CaNiC2 (Amm2) by DFT (PBEsol) (remark: without LO-TO splitting) -> maximum zone-center phonon frequency (no LO-TO splitting) 1510 cm^-1
PtIrMoW (No. 47) by r2SCAN+SOC -> formation energy -0.3 eV/atom
zirconium diantimonide (ZrSb2) (No. 129) by DFT (r2SCAN) -> ρab (phonon-limited, 300 K) 26.59 uOhm cm, phonon-limited electrical resistivity ρc at 300 K 168.6 uOhm cm, electron-phonon coupling strength λ 0.601, electronic mean free path at T = 300 K 6.061 nm
NiRh2Sc (No. 123), with the lattice vectors of ScRh2Pt by BEEF-vdW -> DOS within ~0.2 eV of EF 1.356 states/eV per atom, mean Fermi velocity ⟨vF⟩ 2.758 10⁵ m/s, maximum local spin moment 0.000 Bohr magnetons
Sr2CuZnO4 (P4/mmm), on the lattice of Ba2CuZnO4 by hybrid DFT (HSE06) -> computed Eg 0.0 eV
In2CdGeSb4 (No. 121) by PET-OMat-S+D3(BJ) (machine-learned potential) -> Voigt–Reuss–Hill shear modulus 14.76 GPa, Hill-averaged Young's modulus 39.73 GPa, second-order elastic constant C11 55.89 GPa, second-order elastic constant C12 38.17 GPa, second-order elastic constant C13 36.88 GPa, second-order elastic constant C33 52.47 GPa
RuPdZnGa (F-43m) by DFT (r2SCAN) -> formation energy -0.4 eV/atom
Zn3AuPd2 (No. 123) by hybrid DFT (HSE06) (remark: without LO-TO splitting) -> maximum zone-center phonon frequency (no LO-TO splitting) 196 cm^-1
BaCa3Sn2Bi2 (Fmmm) by hybrid DFT (HSE06) -> volume per atom 32 Å³/atom
CoNi5 (P-6m2) by DFT (PBEsol) -> magnetic moment 0.8 μ_B/atom
Lu3InC2F4 (Cm) by DFT (r2SCAN) -> static relative permittivity 20
delafossite CoPdO2 (No. 166), +2.4% isotropic strain within the (0001) plane by DFT (r2SCAN) (remark: without LO-TO splitting) -> maximum zone-center phonon frequency (no LO-TO splitting) 701 cm^-1; vs measured: unstrained CoPdO2 (delafossite, R-3m): highest zone-centre phonon = 730 cm⁻¹ (single crystal)
WNb3S8 (No. 12) by optB86b-vdW -> DOS within ~0.4 eV of EF 0.511 states/eV per atom
Zn2SSe (I-42d), +1% biaxial strain in the (110) plane, other dimensions held by MACE-MPA-0 (machine-learned potential) -> E_strain 1.993 meV atom⁻¹, avg. in-plane stress (+ = tension) 1.422 GPa
Pb3SnF4Br4 (No. 8), uniaxial strain ∥ [010]: +1.6%, transverse dimensions constant by MS0 -> computed Eg 2.7 eV
SnCuInS3 (No. 11) by SevenNet-l3i5 (machine-learned potential) -> Voigt–Reuss–Hill shear modulus 12.39 GPa, Hill-averaged Young's modulus 33.12 GPa, Poisson's ratio (Voigt–Reuss–Hill average) 0.336, longitudinal sound velocity vl (polycrystalline) 3.130 km s⁻¹, transverse sound velocity vt of the polycrystalline aggregate 1.555 km s⁻¹, ΘD (elastic) 187.6 K
Ge3P4 (P-43m) by DFT (r2SCAN) -> formation energy 0.0 eV/atom
TiBaAs2 (No. 194), +3.6% isotropic strain within the (0001) plane by TM -> computed Eg 0.0 eV
Nb2AlC (R-3m) by DFT (PBEsol) -> DOS within ~0.2 eV of EF 0.538 states/eV per atom, mean Fermi velocity ⟨vF⟩ 4.156 10⁵ m/s, unscreened plasma energy averaged over polarisation directions 4.486 eV, Drude plasma frequency for light polarized in the basal plane 4.541 eV, direction-averaged ρλ 12.58 10⁻¹⁶ Ω m², in-plane ρλ product 12.29 10⁻¹⁶ Ω m²
Ti2HfCN (No. 44) by WC -> DOS within ~0.4 eV of EF 0.438 states/eV per atom
BaPt4Cd (F-43m) by hybrid DFT (HSE06) -> DOS within ~0.2 eV of EF 0.472 states/eV per atom, Voigt–Reuss–Hill shear modulus 48.38 GPa, Hill-averaged Young's modulus 129.8 GPa, second-order elastic constant C11 190.3 GPa, second-order elastic constant C12 109.3 GPa, second-order elastic constant C44 54.48 GPa
Cd5BeS4Se2 (Pmm2) by DFT (PBEsol) -> B0 61 GPa
iron chromium sulfide (FeCr2S4) (No. 12), at 3 GPa by r2SCAN+rVV10 -> DOS within ~0.2 eV of EF 0.547 states/eV per atom
NiScLiSi (No. 216), +1.2% isotropic strain within the (001) plane by DFT (PBEsol) -> volume per atom 13 Å³/atom